C₁₆H₁₄FeN₅O₃S [#2] by r2SCAN+rVV10 -> volume 10.4 Å³/atom
Pd3In2P [Cmcm] by r2SCAN -> resistivity times mean free path along worst axis 18.5 ×10⁻¹⁶ Ω m²
Ba6Pt2IBr3 [C2/m] by r2SCAN+rVV10 -> states at the Fermi level 0.41 per eV per atom
Ba₂BiS₃ [#71] by r2SCAN+rVV10 -> electrons per atom (filled shells, Ba 5p) 6.0, band centre from the Fermi level (filled shells, Ba 5p) -13.10 eV, electrons per atom (filled shells, Bi 6s) 1.9, band centre from the Fermi level (filled shells, Bi 6s) -10.45 eV, electrons per atom (filled shells, Bi 6p) 2.6, electrons per atom (filled shells, S 3p) 5.2
Zr₅H₈ [#87] by r2SCAN -> interband ε2 (3 eV) 10, interband ε2 (5 eV) 6.9
low-temperature monoclinic BiPO₄ by r2SCAN + SOC -> valence spin splitting 0.00 meV, valence spin splitting coefficient α 0.00 eV Å, conduction spin splitting 0.00 meV, conduction spin splitting coefficient α 0.00 eV Å
ScPtCuAu [#119] by r2SCAN -> states at the Fermi level per eV per atom of its element (Sc 3d) 0.64, states at the Fermi level per eV per atom of its element (Pt 5d) 0.12, states at the Fermi level per eV per atom of its element (Cu 3d) 0.070, states at the Fermi level per eV per atom of its element (Au 5d) 0.044
CdSiTeO6 [P-31c] by HSE06 -> computed band gap 4.38 eV
LiMoBr₆ [#12] by r2SCAN+U+rVV10 -> electrons per atom (filled shells, Mo 4d) 4.6, electrons per atom (filled shells, Br 4p) 5.3, band centre from the valence band top (filled shells, Br 4p) -1.75 eV
Ba2CuIn7 [P-4m2] by r2SCAN -> permittivity at 633 nm (ε1) -4.3, permittivity at 633 nm (ε2) 22
CoPdZn₂ [#123] by r2SCAN -> nearest neighbours (Co–Zn) 2.62 Å, nearest neighbours (Pd–Zn) 2.62 Å
CsZrSe2F [P21/m] by r2SCAN+rVV10 shifted to the HSE06 gap -> computed onset above band gap 0.21 eV, onset of direct absorption at 10 per μm 2.33 eV, direct absorption at 589 nm 0.16 per μm, efficiency of an ideal solar cell 0.5 μm thick by direct absorption 16.4 %
SrCoRhO₆ [#1] by r2SCAN+U -> field gradient Vzz (Sr) -6.37 ×10²¹ V/m², field gradient's asymmetry (Sr) 0.21, quadrupole coupling size (Sr) 47.0 MHz, highest NQR line (Sr) 7.80 MHz, field gradient Vzz (Co) -13.4 ×10²¹ V/m², field gradient's asymmetry (Co) 0.04
CuAlAt₄ [#82] by r2SCAN+rVV10 -> hole mass (in the ab plane) 1.5 m_e, hole mass (along c) 1.4 m_e
Ni₂PdGa₂ [#127] by r2SCAN -> formation energy -0.38 eV/atom
YScCr2B8 [Pmc21] by r2SCAN -> log moment slope with log volume 2.27, hydrostatic bulk modulus 207 GPa
NaCaCuF₆ [#163] by r2SCAN -> other spins edge below the valence band top 0.37 eV, other spins edge above the conduction band bottom 5.11 eV
CaNi₂O₄ [#62] by r2SCAN+U -> nearest neighbours (Ni–O) 1.93 Å, nearest neighbours (Ca–O) 2.34 Å
EuIn2 [P63/mmc] by r2SCAN -> volume 28.2 Å³/atom [observed: volume 28.11 Å³/atom (diffraction)]
HfCoAs₂ [#129] by r2SCAN -> field gradient Vzz (Hf) -10.5 ×10²¹ V/m², field gradient's asymmetry (Hf) 0.00, quadrupole coupling size (Hf) 858 MHz, highest NQR line (Hf) 184 MHz, field gradient Vzz (Co) 0.56 ×10²¹ V/m², field gradient's asymmetry (Co) 0.00
CuAg4Ga7 [P-3m1] by r2SCAN (remark: elastically unstable) -> elastic constant (C11) 81.6 GPa, elastic constant (C12) 97.6 GPa, elastic constant (C13) 65.2 GPa, elastic constant (C33) 159 GPa, elastic constant (C44) 24.8 GPa, elastic constant (C14) -9.5 GPa
TlCuZrF₇ [#63] by r2SCAN+U -> largest spin moment within a sphere 0.83 μB
TlIn₅I₆ [#12] by r2SCAN+rVV10 -> formation energy -0.50 eV/atom
CuAu4Si [P4/mmm] by r2SCAN -> formation energy 0.07 eV/atom